Simulation summary

r2SCAN+rVV10 predicts that monoclinic Rb2Li2CeSe4 (C2/m) has a gap slope with pressure of 47.2 meV/GPa, a calculated gap slope with log volume of -1.45 eV, a calculated least direct gap slope with log volume of -1.46 eV and a hydrostatic bulk modulus of 30.8 GPa.
r²SCAN gives the potassium lithium cadmium sulfide KLiCdS<sub>2</sub> (P3m1, #156) a gap slope with pressure of 86.0 meV/GPa, a calculated gap slope with log volume of -3.16 eV, a calculated least direct gap slope with log volume of -3.16 eV and a hydrostatic bulk modulus of 36.7 GPa.
r²SCAN gives KLaP<sub>2</sub>S<sub>6</sub> (P2<sub>1</sub>/c, #14) a gap slope with pressure of 21.7 meV/GPa, a calculated gap slope with log volume of -0.52 eV, a calculated least direct gap slope with log volume of -0.66 eV and a hydrostatic bulk modulus of 23.8 GPa.
r2SCAN+rVV10 predicts that the ruthenium tungsten telluride RuW<sub>2</sub>Te<sub>4</sub> (P1, #1) has a gap slope with pressure of -23.6 meV/GPa, a calculated gap slope with log volume of 1.12 eV, a calculated least direct gap slope with log volume of 1.27 eV and a hydrostatic bulk modulus of 47.4 GPa.
r²SCAN predicts that the lanthanum palladium scandium oxide La<sub>2</sub>PdScO<sub>6</sub> (C2/m, #12) has a gap slope with pressure of -6.6 meV/GPa, a calculated gap slope with log volume of 0.98 eV, a calculated least direct gap slope with log volume of 0.66 eV, a log moment slope with log volume of 0.19 and a hydrostatic bulk modulus of 148 GPa.
r2SCAN+rVV10 predicts that C8H5BrO4 (P-1) has a gap slope with pressure of -195 meV/GPa, a calculated gap slope with log volume of 2.70 eV, a calculated least direct gap slope with log volume of 1.52 eV and a hydrostatic bulk modulus of 13.8 GPa.
r2SCAN+U gives the lanthanum vanadium oxide La<sub>3</sub>VO<sub>6</sub> (Cmc2<sub>1</sub>, #36) a gap slope with pressure of -9.2 meV/GPa, a calculated gap slope with log volume of 1.09 eV, a calculated least direct gap slope with log volume of 1.09 eV, a log moment slope with log volume of 0.06 and a hydrostatic bulk modulus of 119 GPa.
r²SCAN predicts that Na<sub>3</sub>OsO<sub>4</sub>(OH)<sub>2</sub> (P2<sub>1</sub>/m, #11) has a gap slope with pressure of -12.0 meV/GPa, a calculated gap slope with log volume of 0.49 eV, a calculated least direct gap slope with log volume of 0.48 eV, a log moment slope with log volume of 0.12 and a hydrostatic bulk modulus of 40.4 GPa.
r²SCAN predicts that magnesium sulfide (MgS) (P6<sub>3</sub>mc, #186) has a gap slope with pressure of 87.5 meV/GPa, a calculated gap slope with log volume of -5.24 eV, a calculated least direct gap slope with log volume of -5.24 eV and a hydrostatic bulk modulus of 59.9 GPa. Experimentally, MgS (Fm-3m) has a bulk modulus of 78.9 GPa (powder, high-pressure equation of state).
r2SCAN+rVV10 predicts that C<sub>12</sub>H<sub>26</sub>N<sub>8</sub>O<sub>10</sub>Pt (P-1, #2) has a gap slope with pressure of -96.7 meV/GPa, a calculated gap slope with log volume of 1.46 eV, a calculated least direct gap slope with log volume of 2.18 eV and a hydrostatic bulk modulus of 15.1 GPa.
r2SCAN+U predicts that the zinc nickel manganese oxide Zn<sub>2</sub>NiMn<sub>3</sub>O<sub>8</sub> (C2/m, #12) has a gap slope with pressure of -0.3 meV/GPa, a calculated gap slope with log volume of 0.05 eV, a calculated least direct gap slope with log volume of 0.59 eV, a log moment slope with log volume of 0.31 and a hydrostatic bulk modulus of 180 GPa.
r²SCAN gives Rb2K2O(NO2)2 (Immm) a gap slope with pressure of -117 meV/GPa, a calculated gap slope with log volume of 2.31 eV, a calculated least direct gap slope with log volume of 1.85 eV and a hydrostatic bulk modulus of 19.8 GPa.